AlB2-type ZrB2, pressurized to 2.5 GPa
functional: r²SCAN
volume: 10.2 Å³/atom
expt.: ZrB2 (P6/mmm) at ambient pressure: volume 10.18 Å³/atom (diffraction)

Ga2Ti in P6/mmm
functional: PBEsol
volume: 15.3 Å³/atom

CdGeN2 in R3m
functional: PBEsol
volume: 13.5 Å³/atom

WSiC2 in P3m1
functional: PBEsol
volume: 11.5 Å³/atom

c-BP, -1.5% isotropic strain within the (001) plane
functional: WC
volume: 11.6 Å³/atom
expt.: unstrained BP (F-43m): volume 11.68 Å³/atom (diffraction)

Li3Au in Fm-3m
functional: PET-OMAD-S (machine-learned potential)
volume: 15.0 Å³/atom
expt.: volume 15.64 Å³/atom (diffraction)

CdCl2 in R-3m
functional: PBE+D3(BJ)
volume: 25.0 Å³/atom
expt.: volume 24.94 Å³/atom (diffraction)

rock-salt PbTe in Fm-3m
functional: PET-OMAD-S (machine-learned potential)
volume: 33.4 Å³/atom
expt.: volume 33.61 Å³/atom (298 K, diffraction)

B2 YMg in Pm-3m, +0.8% uniaxial deformation along [110]
functional: PBEsol
volume: 26.6 Å³/atom
expt.: unstrained YMg (Pm-3m): volume 27.65 Å³/atom (diffraction)

BN in F-43m, -2% uniaxial strain along [110]
functional: PBEsol
volume: 5.8 Å³/atom
expt.: unstrained BN (F-43m): volume 5.91 Å³/atom (diffraction)

full-Heusler PbPd2Lu
functional: LDA
volume: 18.3 Å³/atom

AlB2-type NbB2, pressurized to 2 GPa
functional: PBEsol
volume: 9.0 Å³/atom